1. cooperite (platinum(II) sulfide), at p = 8 GPa: PBEsol volume per atom 17 Å^3/atom; vs experimental value: PtS (P42/mmc) at ambient pressure: volume 18.36 Å³/atom (diffraction)
2. lanthanum monoselenide (space group Fm-3m, No. 225), constrained to the LaS lattice: r²SCAN electrical resistivity at 300 K 16 μΩ·cm; vs experimental value: unstrained LaSe (NaCl type, Fm-3m): resistivity 50 μΩ cm